Calculations on LiPtCd2 (Fm-3m) (on the lattice of LiPtIn2) with PET-OMAD-S (machine-learned potential) (remark: without LO-TO splitting) yield a maximum zone-center phonon frequency (no LO-TO splitting) of 298 cm⁻¹. With vdW-DF-C09, we obtain for BaPd2P2 (P4/mmm) a cell volume per atom of 19.9 Å³ per atom. Calculations on MgLu2O4 (I4/mmm, tetragonal) (at 1.5 gigapascals) with DFT-LDA (remark: without LO-TO splitting) yield a maximum zone-center phonon frequency (no LO-TO splitting) of 973 cm⁻¹. Calculations on TlIn2P3 (P3m1, trigonal) with r2SCAN meta-GGA yield a hole effective mass m_h* harmonically averaged over directions of 0.073 m_0. With SevenNet-l3i5 (machine-learned potential), we obtain for HfSiO4 (F-43m, cubic) ((001)-plane biaxial strain: -2.4%) a cell volume per atom of 23.1 Å³ per atom. When unstrained HfSiO4 (I41/amd) is measured, the volume is 10.73 Å³/atom (diffraction). Calculations on Mo3Mn3IrPt (Pm, monoclinic) (+4.5% (001) biaxial strain, out-of-plane dimension fixed) with DFT-LDA yield a computed band-gap energy of 0.00 eV. With WC, we obtain for MnFe4 (I4/mmm, tetragonal) ((001)-plane biaxial strain: +1%) (remark: doubtful) an average DOS within approximately ±0.2 eV of the Fermi level of 0.960 states/eV per atom, a spin polarisation near the Fermi level of 7.50 % and a maximum site-projected spin moment of 2.433 μ_B. With DFT (PBEsol), we obtain for ScC (Fm-3m, cubic) (cell parameters taken from NbC) an elastic constant C44 of 60.17 GPa, a Hill-averaged Poisson ratio of 0.328, a longitudinal wave speed c_L in a polycrystal of 9.599 km s⁻¹, a polycrystalline transverse sound velocity of 4.858 km s⁻¹ and a Debye temperature from elastic constants of 729.0 K. With DFT (PBEsol), we obtain for Sn2Ge5Si (I-42m, tetragonal) ((001)-plane biaxial strain: -2%) an E_strain of 7.355 meV per atom and a mean in-plane stress (negative in compression) of -2.327 GPa. With revPBE, we obtain for BaTiO3 (Amm2, orthorhombic) a cell volume per atom of 13.9 Å³ per atom. Experiment gives BaTiO3 (Amm2) a volume of 12.87 Å³/atom (diffraction). With DFT (PBE), we obtain for CuBr (P6_3mc, hexagonal) (cell parameters taken from CuCl) a computed direct band gap of 0.787 eV. Experiment gives unstrained CuBr (cubic, F-43m) a band gap of 2.94 eV (300 K, direct). Calculations on a sheet of WMoS4 (biaxial in-plane strain ε = +2%) with DFT (PBE) yield an E_strain of 11.47 meV per atom and an avg. in-plane σ_2D (tension > 0) of 3.139 N/m.